Ir₉CdMg₂ in Imm2; r²SCAN+rVV10 (remark: doubtful: it includes the strain energy of another functional's geometry); energy of mixing from MgIr3 and CdIr3 in the Imm2 structure: -4.799 meV/atom
Cd₂CaRb₂Te₄ in C2/m; DFT-r2SCAN; mean distance from the Rb site to its 10 nearest neighbours: 3.927 Å
SnGe₂SiS₈ in P-4, in the SnGe₂SiSe₈ lattice; MACE-MPA-0 (machine-learned potential) (remark: without LO-TO splitting); highest zone-center phonon frequency: 434 cm-1
B2 AlIr, (110) in-plane biaxial strain of +1.5%; DFT-PBEsol (remark: doubtful); mean Fermi velocity: 3.457 10⁵ m/s
BN in P-6m2, +0.5% uniaxial strain along [0001]; vdW-DF-cx; volume: 8.6 Å³/atom; vs expt.: unstrained BN (F-43m): volume = 5.91 Å³/atom (diffraction)
Sn₂Pb₂Se₂STe in Cm, (001) in-plane biaxial strain of +2%; revTPSS; calculated smallest direct gap: 0.335 eV
LuBrI₂ in P2₁/m, (010) in-plane biaxial strain of -1.5%; r²SCAN+D3(BJ); volume: 35.9 Å³/atom
Al₃Ga₄P₄As₃ in R3m; HISS; calculated band gap: 2.22 eV
AgRh₂Ca₂ in Immm; DFT-HSE06; density of states within about 0.2 eV of the Fermi level: 0.313 states/eV per atom
InAl2P3 in Imm2; r²SCAN+rVV10; calculated band gap: 1.80 eV
ZnNiSb2 in P-3m1; DFT-PBEsol (remark: without LO-TO splitting); highest zone-center phonon frequency: 224 cm-1
ZrSc₂ZnN₄ in I-4; PET-MAD-S 1.6 (machine-learned potential); elastic constant C44: 71.22 GPa; Poisson's ratio (Hill average): 0.350; longitudinal speed of sound in a polycrystal: 6.744 km/s; transverse speed of sound in a polycrystal: 3.243 km/s; elastic Debye temperature: 449.8 K
Cs₂SeI₄ in I4/mmm; optB88-vdW (remark: without LO-TO splitting); highest zone-center phonon frequency: 142 cm-1
AlCo₂Si in P4/mmm; r²SCAN+rVV10; density of states within about 0.4 eV of the Fermi level: 0.257 states/eV per atom; spin polarisation near the Fermi level: 54.66 %; largest spin moment on one atom: 0.728 μB; energy of mixing from CoSi and CoAl in the Pm-3m structure: -82.73 meV/atom
AlGaN₂ in I-42d, (001) in-plane biaxial strain of -0.75%; DFT-r2SCAN; strain normal to the (001) plane: 0.793 %
Li₂NaP in R3m; DFT-PBEsol; mean electron effective mass: 0.17 m_e